Computed values

Q: What does r2SCAN meta-GGA give for a (10-10)-oriented LiF2H surface (R-3m, #166) (4.3 Å thick film)?
A: The VBM depth below vacuum is 7.57 eV.

Q: What does DFT (PBEsol) give for LaAs2 (P21/c, #14)?
A: The volume per atom is 24.2 Å³ per atom.
Experiment gives LaAs2 (Cc) a volume of 24.90 Å³/atom (295 K, diffraction).